DFT results

Ca2ZnS3 (space group P-3m1) / WC / cell volume per atom: 20.0 A^3/atom
Fe3O9ScSr2 (space group P-3m1) / DFT-r2SCAN / cell volume per atom: 11.0 A^3/atom
AuSn2Sr (space group Cmcm) / PET-MAD-S 1.6 (machine-learned potential) / cell volume per atom: 27.8 A^3/atom
Ni2Si2Sr (space group I4/mmm) / SevenNet-0 (machine-learned potential) / cell volume per atom: 16.7 A^3/atom
Mo2NbS3Se3 (space group Cm) / r²SCAN+D3(BJ) / cell volume per atom: 19.6 A^3/atom
Ag2CuIn (space group P3m1) / PET-MAD-S 1.6 (machine-learned potential) / cell volume per atom: 17.4 A^3/atom
CrGa (space group P21) / DFT-r2SCAN / cell volume per atom: 14.7 A^3/atom [lab value: CrGa (R-3m): volume 13.78 Å³/atom (diffraction)]
IrNb2O8Ru (space group Imm2), biaxially strained by +0.5% in the (001) plane / DFT-PBEsol / cell volume per atom: 11.2 A^3/atom
post-perovskite Fe2O3 (space group Cmcm), -2.4% biaxial strain in the (001) plane / MACE-MPA-0 (machine-learned potential) / cell volume per atom: 9.9 A^3/atom [lab value: unstrained Fe2O3 (R-3c): volume 10.04 Å³/atom (diffraction)]
CMo2N2Ta (space group P3m1) / DFT-r2SCAN / cell volume per atom: 10.5 A^3/atom
GeW (space group P4/nmm) / rVV10 / cell volume per atom: 16.0 A^3/atom
YV2Ru3 (space group P4/mmm) / DFT-PBEsol / cell volume per atom: 15.1 A^3/atom